Simulation summary

## Ca₃Sc₃Ge₂TaO₁₄ [P321, no. 150]
MACE-MPA-0 (machine-learned potential) results
remark: without LO-TO splitting
maximum zone-center phonon frequency (no LO-TO splitting): 734 cm^-1

## MoP [P6₃/mmc, no. 194], +1% biaxial strain in the (0001) plane
r2SCAN results
remark: without LO-TO splitting
maximum zone-center phonon frequency (no LO-TO splitting): 451 cm^-1
experiment: unstrained MoP (P-6m2): highest zone-centre phonon 409 cm⁻¹ (single crystal, Raman at room temperature)

## Lu₂CoCuO₆ [R-3, no. 148]
PET-OMat-S (machine-learned potential) results
remark: without LO-TO splitting
maximum zone-center phonon frequency (no LO-TO splitting): 572 cm^-1

## UReB₃ [P6₃/mmc, no. 194], +1.2% biaxial strain in the (0001) plane
SevenNet-l3i5 (machine-learned potential) results
remark: without LO-TO splitting
maximum zone-center phonon frequency (no LO-TO splitting): 852 cm^-1

## La2AgPb [Fm-3m]
PBEsol results
remark: without LO-TO splitting
maximum zone-center phonon frequency (no LO-TO splitting): 113 cm^-1

## CO₂ [Pbcn, no. 60], at 2 GPa
rVV10 results
remark: without LO-TO splitting
maximum zone-center phonon frequency (no LO-TO splitting): 2317 cm^-1
experiment: CO2 (alpha-CO2 (cubic), Pa-3): highest zone-centre phonon 2344 cm⁻¹ (film, 65 K, infrared transmission spectroscopy)

## AuInGa4Se8 [P-42m]
PBEsol results
remark: without LO-TO splitting
maximum zone-center phonon frequency (no LO-TO splitting): 280 cm^-1

## TiW4 [I4/m]
PET-OMat-S (machine-learned potential) results
remark: without LO-TO splitting
maximum zone-center phonon frequency (no LO-TO splitting): 278 cm^-1